When antifluorite K2ReBr6 (+2.4% biaxial strain in the (001) plane) is calculated with GGA-PBEsol (remark: not the ground state), the magnetization M is 0.33 μB per atom.
When ordered Ge0.75Si0.25 [Cm, no. 8] (+4.5% shear strain between [001] and [010]) is calculated with GGA-PBE, the average nearest-neighbor distance ⟨dNN⟩ is 2.427 Å, the minimum first-shell distance around Si is 2.382 Å and the longest Si bond length in the first coordination shell is 2.465 Å.
In the lab, AgVO3 (C2/c) shows a volume of 14.08 Å³/atom (diffraction). We ran GGA-PBE on AgVO3 [Fd-3m, no. 227] and found that its average volume per atom is 12.4 A^3/atom.
In experiments on unstrained BN (hexagonal, P63/mmc), the highest zone-centre phonon is 1370 cm⁻¹ (Lorentz oscillator parameters from literature infrared data). We ran DFT-LDA on BN [Fmm2, no. 42] (-0.75% biaxial strain in the (010) plane) (remark: without LO-TO splitting) and found that its highest optical phonon frequency at Γ is 1437 1/cm.
We ran GGA-PBEsol on Ge2SiN4 [Pm, no. 6] and found that its hole eff. mass (directional harmonic avg.) is 1.500 m_e.
When OsPt2Ni [P4/mmm, no. 123] is calculated with GGA-PBE, the N(E) within ~0.2 eV of EF is 1.271 states/eV per atom.
We ran PET-OMAD-S (machine-learned potential) on HfZrS4 [Cmmm] and found that its E_form is -1.49 eV/atom.
We ran DFT-LDA on Nb3V3Sn2 [R32] and found that its calculated Eg is 0.00 eV.
We ran r²SCAN on Pt7PdGeSi7 [Pm, no. 6] (-0.75% uniaxial strain along [001]) and found that its N(E) within ~0.4 eV of EF is 0.252 states/eV per atom, its total energy per atom referenced to zero strain is 0.506 meV per atom and its stress along the uniaxial loading direction (positive for tension) is -1.409 GPa.
Measurements on unstrained CdF2 (Fm-3m) find an electron mass of 0.4 m_e. We ran r²SCAN on fluorite CdF2 [Fm-3m] (-1.5% uniaxial strain along [110]) and found that its electron band mass is 0.39 m_e.
As measured, SnSe (Fm-3m) has a volume of 27.27 Å³/atom (diffraction). When rock-salt SnSe [Fm-3m] is calculated with r²SCAN, the average volume per atom is 27.3 A^3/atom.
We ran PBE+D3(BJ) on MoReS4 [Cm, no. 8] and found that its unit-cell edge length a is 12.15 Å, its lattice parameter b is 3.119 Å, its lattice parameter c is 5.461 Å, its calculated density is 6.662 g/cm³, its average nearest-neighbor distance ⟨dNN⟩ is 2.386 Å and its conventional unit cell angle β is 98.72 deg.
When cubic MgPb2TeO6 (+1% biaxial strain in the (001) plane) is calculated with HSE06@PBE, the calculated Eg is 3.81 eV.
As measured, Fe0.5Ni0.5 (alloy, Fm-3m) has a saturation moment per atom of 1.65 μB (magnetisation). When L10 NiFe [P4/mmm] is calculated with DFT-LDA, the magnetization M is 1.58 μB per atom.
When cubic PbZrO3 [Pm-3m, no. 221] is calculated with GLLB-SC, the hole eff. mass (directional harmonic avg.) is 0.607 m_e.
When Ni3SeO6 [R3, no. 146] is calculated with SevenNet-0 (machine-learned potential) (remark: not the ground state), the minimum optical phonon frequency ω_min at the Γ point (imaginary modes negative) is 147.9 1/cm.
We ran GGA-PBE on Pt8GeSi7 [Pm] (-2.4% biaxial strain in the (001) plane) and found that its average volume per atom is 15.2 A^3/atom.
When SrMnCO2 [Pmmm] (+2% uniaxial strain along [100]) is calculated with GGA-PBE, the N(E) within ~0.4 eV of EF is 0.317 states/eV per atom and the highest spin magnetic moment among all atomic sites is 1.890 Bohr magnetons.
We ran DFT-LDA on ordered ZrS0.25Se1.5Te0.25 [P3m1, no. 156] (-0.5% biaxial strain in the (0001) plane) and found that its N(E) within ~0.4 eV of EF is 0.188 states/eV per atom.
When ordered Hf0.5Ti0.5N [P-6m2, no. 187] is calculated with DFT-LDA (remark: doubtful), the Fermi velocity averaged over the Fermi surface is 4.053 10⁵ m/s.
When CuAgGeO3 [Pmm2, no. 25] is calculated with vdW-DF (remark: doubtful), the N(E) within ~0.4 eV of EF is 0.218 states/eV per atom.
We ran PW91 on ordered Sr0.5Ca0.5TiO3 [Cmcm, no. 63] (+2% biaxial strain in the (001) plane) and found that its calculated lowest direct bandgap is 2.041 eV.
We ran PET-OMat-S (machine-learned potential) on Cu2PbO2 [C2/c, no. 15] (+1.12% shear strain between [001] and [010]) and found that its total energy per atom referenced to zero strain is 0.140 meV per atom and its shear stress component is 0.267 GPa.
We ran SevenNet-0 (machine-learned potential) on Ni3Cu [I4/mmm, no. 139] and found that its average volume per atom is 11.0 A^3/atom.
We ran GGA-PBEsol on CdCrSe2 [R3m, no. 160] (-1% uniaxial strain along [11-20]) and found that its N(E) within ~0.2 eV of EF is 0.514 states/eV per atom, its Fermi velocity averaged over the Fermi surface is 2.974 10⁵ m/s, its spin polarisation in the vicinity of the Fermi level is 100 %, its highest spin magnetic moment among all atomic sites is 3.578 Bohr magnetons, its total energy per atom referenced to zero strain is 0.176 meV per atom and its stress along the uniaxial loading direction (positive for tension) is -0.269 GPa.
We ran GGA-PBEsol on PtCu [P4/mmm, no. 123] (at 6 GPa) and found that its N(E) within ~0.2 eV of EF is 0.884 states/eV per atom and its Fermi velocity averaged over the Fermi surface is 4.036 10⁵ m/s.
When nantokite (CuCl) (-1.5% biaxial strain in the (110) plane) is calculated with GFN1-xTB (tight binding), the total energy per atom referenced to zero strain is 2.028 meV per atom and the ⟨σ∥⟩ (tension positive) is -1.043 GPa.
When Pb2CGe [P3m1] is calculated with PET-OMat-S (machine-learned potential), the elastic tensor component C44 is 17.26 GPa, the Voigt-Reuss-Hill Poisson ratio ν_VRH is 0.363, the longitudinal sound velocity vl (polycrystalline) is 2.841 km/s, the S-wave velocity of the polycrystalline material is 1.318 km/s and the Debye temperature derived from elastic moduli is 148.9 K.
As measured, unstrained FeSi (B20, P213) has a bulk modulus of 172 GPa (powder, X-ray diffraction in multianvil apparatus). When FeSi [P213, no. 198] (on the lattice of RuSi) is calculated with GGA-PBE, the bulk modulus B0 is 63 GPa.
We ran SevenNet-l3i5 (machine-learned potential) on TmMn2B2C [I4/mmm] (remark: doubtful: it relaxed to a cell whose proportions differ from the given one's by over 8%) and found that its bulk modulus B0 is 173 GPa.
When Sr2MnCoO6 [P4/mmm, no. 123] is calculated with DFT-LDA, the unit-cell edge length a is 3.715 Å, the lattice parameter c is 7.552 Å, the calculated density is 6.136 g/cm³, the average nearest-neighbor distance ⟨dNN⟩ is 2.012 Å, the minimum first-shell distance around Mn is 1.857 Å and the longest Mn bond length in the first coordination shell is 1.863 Å.
We ran GGA-PBE on NbW2TiO8 [Cmmm, no. 65] and found that its calculated Eg is 0.00 eV.